{"compound": "Y2LiC3O9F", "space_group": "P-6m2, #187", "method": "GGA-PBEsol", "Debye characteristic temperature from elastic data [K]": 526.6}
{"compound": "WTa2C2Si", "space_group": "I4mm, #107", "method": "HSE", "computed bandgap [eV]": 0.00}
{"compound": "monoclinic NbAlO4", "method": "r²SCAN", "Hill shear modulus [GPa]": 83.44, "modulus of elasticity (Hill average) [GPa]": 218.9, "Poisson's ratio νH in the Hill approximation": 0.312, "vL (polycrystal) [km/s]": 8.394, "shear sound speed (polycrystalline) [km/s]": 4.388}
{"compound": "SrCaCd2", "space_group": "Fm-3m", "method": "GGA-PBEsol", "bulk modulus [GPa]": 32}
{"compound": "CdSrSi", "space_group": "P63/mmc, #194", "method": "WC", "remark": "without LO-TO splitting", "highest Γ-point phonon frequency [cm^-1]": 281}
{"compound": "Zr3PdZn2", "space_group": "P4/mmm", "method": "r²SCAN", "density of states N(E) averaged over approximately EF ± 0.4 eV [states/eV per atom]": 0.731}
{"compound": "cubic SnNb3", "method": "r²SCAN", "a [Å]": 5.304, "density ρ [g/cm3]": 8.845, "nearest-neighbor distance averaged over all atoms [Å]": 2.730, "d_min(Nb–first shell) [Å]": 2.652, "longest Nb–neighbour distance in the first coordination sphere [Å]": 3.248, "lab value": "a = 5.292 Å (powder X-ray diffraction), density 8.92 g/cm³ (Cr3Si type, from X-ray cell, X-ray density)"}
{"compound": "Ti3In", "space_group": "Pm-3m", "method": "r2SCAN+rVV10", "remark": "doubtful", "average Fermi velocity [10⁵ m/s]": 2.041}
{"compound": "Sc3Sb2S", "space_group": "Immm, #71", "method": "GGA-PBEsol", "E_f [eV/atom]": -1.28}
{"compound": "Mg3Zn3Se5Te", "space_group": "P3m1, #156", "method": "r²SCAN", "remark": "without LO-TO splitting", "highest Γ-point phonon frequency [cm^-1]": 343}
{"compound": "Ni3CuRh2", "space_group": "Cmmm, #65", "method": "GGA-PBEsol", "E_f [eV/atom]": 0.13}
{"compound": "AgPd", "space_group": "P-6m2, #187", "method": "PET-OMAD-S (machine-learned potential)", "elastic stiffness constant C44 [GPa]": 40.97, "Poisson's ratio νH in the Hill approximation": 0.344, "vL (polycrystal) [km/s]": 4.382, "shear sound speed (polycrystalline) [km/s]": 2.135, "Debye characteristic temperature from elastic data [K]": 286.4}
{"compound": "InLiS2", "space_group": "P3m1, #156", "method": "SOGGA", "average electron effective mass [mₑ]": 0.55}
{"compound": "MoRbTeO6", "space_group": "P312, #149", "system": "+1% uniaxial deformation along [0001]", "method": "GGA-PBEsol", "volume [Å3/atom]": 17.1}
{"compound": "Sr4CdHgP2As2", "space_group": "Pm", "method": "optB88-vdW", "remark": "doubtful: it includes the strain energy of another functional's geometry", "E_f [eV/atom]": -0.90}
{"compound": "YHfB4", "space_group": "P6/mmm", "system": "1 + 1 superlattice", "method": "PET-OMAD-S (machine-learned potential)", "E_f [eV/atom]": -0.87}
{"compound": "As4SOSe4", "space_group": "Cm, #8", "method": "r2SCAN+D3(BJ)", "remark": "doubtful: the cell and its end members may not have kept one structure", "ΔH_mix relative to As2SSe2 (C2/m) and As2OSe2 (C2/m) [meV atom⁻¹]": 24.76}
{"compound": "AlAuPd2", "space_group": "P4/mmm, #123", "method": "LAK", "E_f [eV/atom]": -0.58}
{"compound": "Ag2HgGeTe4", "space_group": "I-4", "system": "-0.75% biaxial strain in the (001) plane", "method": "HSE", "computed bandgap [eV]": 0.58}
{"compound": "Sn2Ag2Ba", "space_group": "I4/mmm, #139", "system": "(100) plane strained biaxially by +1.5%", "method": "optB88-vdW", "volume [Å3/atom]": 29.1, "lab value": "unstrained Sn2Ag2Ba (I4/mmm): volume 26.26 Å³/atom (diffraction)"}
{"compound": "Cu4PtLa", "space_group": "P-6m2, #187", "method": "HSE", "frequency of the lowest Γ-point optical mode (negative values denote imaginary frequencies) [cm^-1]": 50.32}
{"compound": "In4YN5", "space_group": "I-4m2, #119", "method": "HSE", "volume [Å3/atom]": 16.0}
{"compound": "TaRu", "space_group": "Cmmm", "method": "r²SCAN", "density of states N(E) averaged over approximately EF ± 0.2 eV [states/eV per atom]": 0.800, "average Fermi velocity [10⁵ m/s]": 4.662, "Drude plasma energy ħω_p averaged over directions [eV]": 5.936, "bulk resistivity × MFP, directional mean [10⁻¹⁶ Ω m²]": 7.517}
{"compound": "Rb2SBr4I2", "space_group": "C2/m, #12", "method": "GGA-PBEsol", "remark": "doubtful", "average electron effective mass [mₑ]": 0.24}